Computed values

Crystal  Space group  Functional  Computed E_gap [eV]  experimental value
CrMnCoSi  F-43m  r²SCAN  0.0  -
tetragonal SrCaSeS  No. 99  r²SCAN  2.6  -
hexagonal KBeSb  No. 187  HSE06  1.3  -
NaCuMn2S3  Fmmm  PBE  0.8  -
orthorhombic Ti2TaN3  No. 71  PBE  0.0  -
monoclinic rhenium oxide trichloride (ReOCl3)  No. 10  r²SCAN  0.5  -
cubic cobalt(IV) oxide (CoO2)  No. 205  r²SCAN+U  0.1  -
tetragonal lanthanum copper oxytelluride (LaCuOTe)  No. 129  r²SCAN  1.5  band gap 2.31 eV (P4/nmm, 298 K, bulk)
monoclinic Cu2Be7Te8  No. 6  HSE06  1.8  -
KCdAs  P63/mmc  DD-RSH-CAM with spin-orbit coupling  0.6  -
hexagonal Ti3Cr3BP2  No. 189  r²SCAN  0.0  -
monoclinic Mg2TaN3  No. 9  r²SCAN  1.7  -
Fe4Co3Ir  Im-3m  r²SCAN  0.0  -
scrutinyite-type tin(IV) oxide  -  HSE06  3.1  SnO2 (Pbcn): band gap 3.74 eV (film, optical transmission)
tetragonal NaMgSi  No. 129  PBE  0.0  -
CuAl  P-6m2  r²SCAN  0.0  CuAl (body-centered orthorhombic): band gap 0 eV (metallic, no gap)
trigonal K2FeIO6  No. 164  r²SCAN+U  2.2  -
orthorhombic (NH4)2(Br3)Br  No. 17  DD-RSH-CAM with spin-orbit coupling  4.4  -
cubic In2ZrBr6  No. 225  HSE06  3.3  -
tetragonal KTlOF2  No. 123  HSE06  1.4  -
tetragonal Cs3Ca2Br4Cl3  No. 139  HSE06  5.8  -
tetragonal barium hexafluorophosphate (Ba(PF6)2)  No. 113  r²SCAN+rVV10  8.8  -
orthorhombic K5Au4O8F  No. 47  r²SCAN  1.6  -
tetragonal RbSrCl3  No. 123  DD-r²SCANH with spin-orbit coupling  7.0  -